Simulation summary

formula  space group  system  expt.  functional  remark  result
Ni5PtSi3  Amm2  -  -  OFR2  doubtful: it includes the strain energy of another functional's geometry  enthalpy of formation -0.52 eV atom⁻¹
Pb2TaO4  I4/mmm  on the lattice of Ba2TaO4  -  r²SCAN  -  mean NN distance 2.162 Å; average distance from the Pb site to its 9 nearest neighbors 2.896 Å
Ba4Mg4AlGa3  I4mm  -  -  HSE  -  calculated band-gap energy 0.00 eV
HfZr2Se6  P-31m  P-31m order with 33% unlike pairs  -  r2SCAN+D3(BJ)  -  average volume per atom 25.4 Å3/atom
strontium orthovanadate (Sr3V2O8)  R-3m  uniaxially strained by +1.5% along [1-100], zero transverse strain  -  GGA-PBEsol  doubtful  electron effective mass m* 1.99 m0
Eu2BiSb2  Immm  pressurized to 2 GPa  -  GGA-PBEsol  -  length of lattice vector a 4.363 Å; unit-cell edge length b 7.582 Å; unit cell dimension c 8.636 Å; mass per unit volume 8.793 g/cm3; mean NN distance 3.143 Å; minimum first-shell distance around Eu 3.250 Å
PtSTe  F-43m  -  -  revTPSS  -  average volume per atom 24.9 Å3/atom
PdF2  Pa-3  -  PdF2 (P42/mnm): volume 13.87 Å³/atom (diffraction)  r²SCAN  -  average volume per atom 12.3 Å3/atom
Mo4CuGeC2  P-6m2  keeping the Mo4AuGeC2 lattice  -  GGA-PBEsol  -  compression modulus 174 GPa
thortveitite (scandium disilicate)  C2/m  pressurized to 2.5 GPa  Sc2Si2O7 (C2/m) at ambient pressure: volume 11.47 Å³/atom (diffraction)  PET-MAD-S 1.6 (machine-learned potential)  -  average volume per atom 11.3 Å3/atom
C5H3Cl2HgI2Bi  C2/c  -  -  r2SCAN+D3(BJ)  -  average distance from the Bi site to its 2 nearest neighbors 2.151 Å
Sr2Ag2SeTeF2  Cm  -  -  HSE  -  calculated band-gap energy 2.03 eV